| formula | symmetry | system | method | calculated VBM–CBM gap [eV] | lab value |
|---|---|---|---|---|---|
| Fe2La2O3S2 | #139 | - | r2SCAN | 0.0 | - |
| Ti2Ta4Nb | P-1 | (010) surface, 6.1 Å film | HSE06 | 0.0 | - |
| BiHgZn2I3 | #6 | - | HSE06 | 1.1 | - |
| Hf4Zn | Fmmm | - | PBEsol | 0.0 | - |
| ordered Cd0.8Hg0.2S0.8Te0.2 | #44 | (100) face, slab thickness = 8.5 Å | HISS | 2.0 | - |
| BeGeN2 | Pna21 | (010) surface, 14.8 Å film | PBEsol | 2.6 | bulk BeGeN2 (Pmc21): band gap 4.9 eV (powder, diffuse reflectance) |
| Ni3CoSc4 | #123 | (110) face, slab thickness = 6.6 Å | HSE06 | 0.0 | - |
| Sn6AsTe3S2 | #12 | (010) face, slab thickness = 12.7 Å | r²SCAN+SOC | 0.0 | - |